First-principles data

In experiments on HfSiO4 (hafnon (zircon structure), I41/amd), the formation enthalpy is -2050.6 kJ/mol (298 K, drop solution calorimetry). When HfSiO4 (P-4m2) is calculated with DFT-PBE, the formation energy is -2.62 eV/atom.
When Mg7S5Se2 (I-4m2) is calculated with DFT-PBEsol (remark: without LO-TO splitting), the highest optical phonon frequency at Γ is 397 cm^-1.
When monoclinic ScYN2 (C2/m, monoclinic) is calculated with LAK (remark: doubtful: it includes the strain energy of another functional's geometry), the formation energy is -1.90 eV/atom.
When rhombohedral Hg2Zn5STe6 (R3m, rhombohedral) is calculated with PBE+D3 (remark: doubtful: it includes the strain energy of another functional's geometry), the formation energy is -0.32 eV/atom.
When AlPb2NbO6 (Amm2) (Amm2 order with 67% unlike pairs) is calculated with DFT-PBE, the vL (polycrystal) is 4.933 km s⁻¹, the polycrystalline transverse sound velocity is 2.238 km s⁻¹ and the Debye temperature from elastic constants is 322.6 K.
When a sheet of BaBi2Te4 is calculated with DFT-PBE, the directional harmonic mean hole mass ⟨1/mh*⟩⁻¹ is 0.539 m0.
We ran DFT-PBEsol on TiPbCSn (P3m1) (at 1 GPa) and found that its V/N is 20.1 Å³ per atom.
When matlockite-type BaFI (P4/nmm) (-1.5% uniaxial strain along [110]) is calculated with DFT-r2SCAN (remark: doubtful), the directional harmonic mean hole mass ⟨1/mh*⟩⁻¹ is 1.010 m0.
When InB7P5As3 (Cm) is calculated with DFT-PBE, the density of states within about 0.4 eV of the Fermi energy is 0.057 states/eV per atom.
When orthorhombic WMo3S8 (Imm2, orthorhombic) (ε_[001] = -3%, uniaxial) is calculated with r2SCAN+D3(BJ), the distance from Mo to its farthest first-shell neighbor is 2.403 Å and the average transverse strain is 0.600 %.
When Sr2LaNbO6 (P4/mmm) is calculated with SevenNet-0 (machine-learned potential), the V/N is 16.4 Å³ per atom.
When monoclinic Ge2BiSb3S8 (Cm, monoclinic) is calculated with rev-vdW-DF2 (remark: doubtful: the gap is so narrow that the bands may be inverted), the directional harmonic mean hole mass ⟨1/mh*⟩⁻¹ is 0.377 m0.
We ran DFT-r2SCAN on tetragonal Nb6RhPt (P4/mmm, tetragonal) and found that its V/N is 17.2 Å³ per atom.
When Sc2AlGaN4 (Pmmm) is calculated with PET-OMat-S (machine-learned potential) (remark: without LO-TO splitting), the highest optical phonon frequency at Γ is 690 cm^-1.
When unstrained NbNO (P21/c) is measured, the volume is 10.65 Å³/atom (diffraction). We ran DFT-PBE on tetragonal NbNO (I4_1md, tetragonal) (ε_[110] = +2%, uniaxial) and found that its V/N is 13.4 Å³ per atom.
When hexagonal WP (P6_3/mmc, hexagonal) is calculated with DFT-PBEsol, the density of states within about 0.2 eV of the Fermi energy is 0.369 states/eV per atom, the avg. Fermi velocity vF is 7.012 10⁵ m/s, the Hill-averaged shear modulus GH is 161.1 GPa, the VRH-averaged elastic modulus E is 400.2 GPa, the energy relative to the WC-type phase is 66.39 meV atom⁻¹ and the νH is 0.242.
When orthorhombic Sr2Tl2NP (Pmmm, orthorhombic) is calculated with DFT-PBEsol, the V/N is 27.2 Å³ per atom.
Experiment gives Cu (Fm-3m) a shear modulus of 48.3 GPa (fcc), a Young's modulus of 130 GPa (fcc), a C11 of 168.4 GPa (single crystal, 300 K, adiabatic), a C12 of 122.1 GPa (single crystal, 298 K), a C44 of 75 GPa (from elastic measurements) and a Poisson's ratio of 0.343 (A1 (fcc)). When Cu (Fm-3m) is calculated with DFT-PBEsol (remark: doubtful), the Hill-averaged shear modulus GH is 62.36 GPa, the VRH-averaged elastic modulus E is 167.3 GPa, the elastic stiffness coefficient c11 is 218.8 GPa, the elastic stiffness coefficient c12 is 155.2 GPa, the elastic stiffness coefficient c44 is 97.61 GPa and the νH is 0.342.
We ran DFT-PBEsol on trigonal CGeSi (P3m1, trigonal) and found that its density of states within about 0.4 eV of the Fermi energy is 0.171 states/eV per atom.
When a nanosheet of Bi2Sb2SeTe5 is calculated with HSE03, the calculated band gap is 0.95 eV.
In experiments on unstrained CuScO2 (3-layer polytype, R-3m), the optical gap is 3.88 eV (powder, UV-vis absorption spectra). We ran DFT-PBEsol on hexagonal CuScO2 (P6_3/mmc, hexagonal) (in the CuGaO2 lattice) and found that its calculated direct band gap is 2.037 eV.
In experiments on RuO2 (P42/mnm), the formation enthalpy is -305.1 kJ/mol, or -1.054 eV/atom (298 K, Kubaschewski thermochemical tables). When tetragonal RuO2 (I4_1/amd, tetragonal) is calculated with LAK (remark: doubtful: it includes the strain energy of another functional's geometry), the formation energy is -1.12 eV/atom.
We ran RPBE on orthorhombic TaNb3C4 (Cmmm, orthorhombic) and found that its density of states within about 0.2 eV of the Fermi energy is 0.346 states/eV per atom.
When monoclinic Ta6WGe7 (C2/m, monoclinic) is calculated with DFT-PBEsol, the calculated band gap is 0.00 eV.